Simulation summary

niobium tungsten molybdenum sulfide (NbWMo2S8) [P3m1, no. 156], (0001)-plane biaxial strain: +0.75% / PBE+D3(BJ) / calculated band gap: 0.00 eV
TaSi2 [Cmcm] / LDA / calculated band gap: 0.00 eV [expt.: TaSi2 (P6222): band gap = 0 eV (a metal, no gap)]
vanadium selenide (VSe2), free-standing 2D crystal, biaxial strain ε∥ = +1.5% / PBEsol (remark: not the ground state) / calculated band gap: 0.00 eV
mercury zinc sulfide (HgZn5S6) [P3m1, no. 156] / PBE0 / calculated band gap: 2.60 eV
ZrSiSe4 [P-4m2, no. 115] / PBEsol / calculated band gap: 0.00 eV
strontium cerium tin oxide (Sr2CeSnO6) [P4/mmm, no. 123], at 9 GPa / HSE06 / calculated band gap: 4.63 eV
Mn-Rh-Au compound Mn2Rh3Au3 [P-4m2, no. 115] / LDA (VWN) / calculated band gap: 0.00 eV
ordered LiTa0.5Nb0.5O3 [R-3, no. 148], ε_[1-100] = +1%, uniaxial / PBEsol / calculated band gap: 2.81 eV
AgCl [P63mc] / HSE06 / calculated band gap: 2.66 eV [expt.: AgCl (Fm-3m): band gap = 3.2 eV (indirect)]
B3 ZrC / r2SCAN0 / calculated band gap: 1.66 eV
ordered Cd0.4Zn0.6O [R3m, no. 160], fixed Mg2Zn3O5 cell / PBEsol / calculated band gap: 0.00 eV [expt.: Cd0.4Zn0.6O (alloy, wurtzite, P63mc): optical gap = 2.95 eV (direct, electrodeposited polycrystalline film, optical transmission)]
strontium scandium niobium oxide (Sr2ScNbO6) [I4/m, no. 87], ε_[100] = -1.5%, uniaxial / r2SCANh / calculated band gap: 4.34 eV
Mg3CdZn2O6 [P3m1], at 2.5 GPa / PBE+D3(BJ) / calculated band gap: 1.64 eV
ordered Ti0.5Hf0.5O2 [Cmmm, no. 65] / HSE06 / calculated band gap: 3.71 eV [expt.: Ti0.5Hf0.5O2 (orthorhombic, Pbcn): optical gap = 3.42 eV (film, as deposited, indirect allowed transition, XPS Hf:Ti 0.48:0.52, optical absorption)]
Ba-Ag-In compound Ba6AgIn [P-6m2, no. 187], at 1 GPa / PBE+SOC / calculated band gap: 0.00 eV
K-Mg-Bi compound KMgBi [P4/nmm, no. 129] / GW (G₀W₀@PBE) / calculated band gap: 0.74 eV [expt.: band gap = 0.02 eV (single crystal, 5.2 K, scanning tunnelling spectroscopy)]